compound, space group, system, measured, theory, remark, result
trigonal Al₂B₂PN₃, P3m1, -, -, DFT-PBE, -, density 3.090 g/cm3; mean nearest-neighbour distance 1.712 Å; lattice constant a 3.041 Å; c-axis length 9.966 Å; mean nearest-neighbor distance dNN(N) 1.646 Å; mean nearest-neighbor distance dNN(P) 1.921 Å
KF, Fm-3m, -, volume = 19.11 Å³/atom (diffraction), SevenNet-0 (machine-learned potential), -, cell volume per atom 20 A^3/atom
Na4SnS4, P-421c, "(001) surface, 3.5 Å film", -, WC, doubtful: it includes the strain energy of another functional's geometry, surface energy γ 0.4 J m⁻²
D019 Mg₃Sn, -, -, -, DFT (r2SCAN), -, lattice constant a 6.288 Å; c-axis length 5.179 Å; density 3.589 g/cm3; mean nearest-neighbour distance 3.127 Å; smallest interatomic separation 3.121 Å
monoclinic WTiO₄(001) slab, P2₁/c, 4.9 Å thick layer, -, DFT-PBEsol, -, mean nearest-neighbour distance 1.869 Å; slab thickness d between the centres of the outermost atoms 4.341 Å; smallest interatomic separation 1.766 Å
MgAuGa, P31m, "Ag substituting for Au (next to 6 Ga and 3 Mg), 1 in 9", -, DFT-PBEsol, -, lattice constant a 7.415 Å; c-axis length 3.308 Å; mean dopant-site bond length (CN = 9) 2.737 Å; relative change in volume per atom -0.402 %
trigonal ScSnGeSbSe₅, P3m1, -, -, DFT (LDA), -, hole effective mass (harmonic mean over directions) 0.506 m_0
hexagonal BiTeCl, P6₃mc, "two-dimensional (2D) nanosheet, layer number N = 1", "bulk BiTeCl (polar hexagonal layered, P63mc): band gap = 0.7 eV (optical spectroscopy)", PBE+D3(BJ), -, computed lowest direct band-gap energy E_dir 1.868 eV
B33 ZrNi(010) slab, -, 14.8 Å thick layer, -, DFT (r2SCAN), -, DOS within ~0.2 eV of EF 0.738 states/eV per atom
monoclinic PbCd₅SeS₄Te, Cm, -, -, DFT-PBE, -, "hole effective mass (harmonic mean over directions) 1.845 m_0; E_mix (ref. PbCd₅Se₅Te and PbCd₅S₅Te, both Cm) 2.219 meV atom⁻¹"
cubic BaSnO₃, Pm-3m, "neutral O-site vacancy (VO), 40 atoms per supercell", "undoped BaSnO3 (cubic perovskite, Pm-3m): band gap = 3.17 eV (single crystal, 5 K, optical absorption)", HSE06@PBE, -, computed max. energy gap near EF 1.075 eV; computed energy gap between occupied and unoccupied states 0.524 eV
orthorhombic AuBeSb, Cmc2₁, "neutral Au-on-Sb antisite defect (AuSb), 24-atom simulation cell, with respect to the elemental phases", -, MS2, doubtful: it includes the strain energy of another functional's geometry, energy of formation 0.7 eV